First-principles data

We ran DFT (r2SCAN) on a sheet of NiPO3 (on the lattice of TiPO3) and found that its largest spin moment on one atom is 1.663 μB. When CuCrS2 (R3m) is measured, the ordered moment is 2.37 μB (for Cr, by neutron diffraction). We ran DFT (r2SCAN) on CuCrS$_{2}$ (space group R3m, No. 160) and found that its largest spin moment on one atom is 2.826 μB. We ran DFT (PBEsol) on Sr$_{2}$CoVO$_{6}$ (space group P4/mmm, No. 123) (P = 8 GPa) (remark: doubtful) and found that its largest spin moment on one atom is 1.432 μB. We ran vdW-DF-C09 on WTi2ReS8 (space group P-6m2) and found that its largest spin moment on one atom is 0.315 μB. We ran DFT (PBE) on NaFeSn$_{2}$O$_{6}$ (space group C2/c, No. 15) (ferromagnetic configuration) and found that its largest spin moment on one atom is 4.173 μB. Experimentally, KNiF3 (Pm-3m) has an ordered moment of 2.2 μB (perovskite, for Ni). When cubic perovskite KNiF$_{3}$ is calculated with DFT (PBE), the largest spin moment on one atom is 1.562 μB. We ran DFT (r2SCAN) on Tl$_{5}$VF$_{9}$ (space group Pmc2$_{1}$, No. 26) and found that its largest spin moment on one atom is 0.970 μB. We ran DFT (r2SCAN) on LiLuCr$_{2}$O$_{6}$ (space group Pmn2$_{1}$, No. 31) and found that its largest spin moment on one atom is 2.150 μB.